rhombohedral ordered Cd₀.₄Zn₀.₆S₀.₂Te₀.₈ in No. 160 was studied in Stillinger-Weber (force field), where its volume per atom equals 28.4 Å³ per atom.
orthorhombic PtCs₂Cl₂Br₂ in No. 25 was studied in PBEsol, where its volume per atom equals 38.1 Å³ per atom.
tetragonal Ca₄P₂O in No. 139 was studied in r2SCAN, where its volume per atom equals 21.8 Å³ per atom.
Within HSE06, L12 Pd3Sn in Pm-3m (-1.5% biaxial strain in the (111) plane) is found to have a volume per atom of 15.8 Å³ per atom. Measurements on unstrained Pd3Sn (Pm-3m) find a volume of 15.61 Å³/atom (diffraction).
Within HSE06, tetragonal GaCdZr₄ in No. 97 (uniaxial strain ∥ [110]: +1%) is found to have a volume per atom of 21.5 Å³ per atom.
monoclinic ordered Ta₀.₅Nb₀.₅As₂ in No. 8 (uniaxial strain ∥ [001]: +3%) was studied in WC, where its volume per atom equals 18.1 Å³ per atom.
Within LDA, cubic Cu₂Si in No. 225 is found to have a volume per atom of 13.2 Å³ per atom.
hexagonal VNaCl₃ in No. 194 was studied in PBEsol (remark: not the ground state; doubtful: it relaxed to a cell whose proportions differ from the given one's by over 8%), where its volume per atom equals 22.2 Å³ per atom.
Within optB88-vdW, SnGeSSe3 in P3m1 is found to have a volume per atom of 24.7 Å³ per atom.
trigonal AlSiP in No. 156 (uniaxial strain ∥ [0001]: -3%) was studied in r2SCAN, where its volume per atom equals 20.1 Å³ per atom.
L12 Ru₃Nb ((111)-plane biaxial strain: -2.4%) was studied in PBEsol, where its volume per atom equals 13.8 Å³ per atom.
ZrIrCuIn in F-43m was studied in HSE03, where its volume per atom equals 17.0 Å³ per atom.
monoclinic Nb₂CP₂ in No. 12 was studied in HSE06+D3(BJ), where its volume per atom equals 13.1 Å³ per atom.
Within HSE06, tetragonal TiYSb in No. 129 is found to have a volume per atom of 23.0 Å³ per atom.
Within r2SCAN, rhombohedral ordered In₀.₅Ga₀.₅P₀.₅As₀.₅ in No. 160 is found to have a volume per atom of 24.3 Å³ per atom.
Within r2SCAN, triclinic ordered PbHg₂Se₁.₅S₁.₅ in No. 1 ((001)-plane biaxial strain: +3%) is found to have a volume per atom of 30.3 Å³ per atom.